Calculations on NaVO2F2 in P21 with r2SCAN yield a static ε_r of 12.0.
Calculations on K2SnSe3 in P-1 with r2SCAN and r2SCAN+rVV10 yield a static ε_r of 7.5.
With r2SCAN, we obtain for SiO2 in R-3 a static ε_r of 3.2. As measured, SiO2 (amorphous, fused quartz) has a static permittivity of 3.9 (at 1 MHz).
Calculations on KCaBe2(BO3)2F in P-31c with r2SCAN yield a static ε_r of 6.8.
With r2SCAN+U and PBEsol+U, we obtain for La2CoMnO6 (lanthanum cobalt manganese oxide) in P21/c a static ε_r of 25.4. Measurements on it find a static permittivity of 15.84 (monoclinic ordered double perovskite, ceramic, 300 K, infrared reflectivity fit).
With r2SCAN, we obtain for La2BiO5 in C2 a static ε_r of 20.8.
Calculations on Ni(SCN)2 (nickel dithiocyanate) in C2/m with r2SCAN+rVV10 and HSE06 yield a static ε_r of 5.3.
With r2SCAN and r2SCAN+rVV10, we obtain for CuIn5Se4S4 in P-42m a static ε_r of 11.6.
With r2SCAN+U and HSE06, we obtain for Sc3CrO6 in R-3 a static ε_r of 13.0.
With r2SCAN and HSE06, we obtain for Sr5V3O13 in P63/m a static ε_r of 9.8.
Calculations on SrLa2Te4 in I-42d with r2SCAN and r2SCAN+rVV10 yield a static ε_r of 19.2.
Calculations on Sn4Se3S in Pm with r2SCAN and r2SCAN+rVV10 yield a static ε_r of 30.1.
Calculations on KNaTe in Pnma with r2SCAN and r2SCAN+rVV10 yield a static ε_r of 7.7.
With r2SCAN+U and HSE06, we obtain for MnV2TeO7 in P-1 a static ε_r of 10.2.
With r2SCAN and r2SCAN+rVV10, we obtain for ZnB2C8N8 (zinc tetracyanidoborate) in P-3m1 a static ε_r of 3.7.
With r2SCAN, we obtain for Ba2SnOF6 in Cc a static ε_r of 10.1.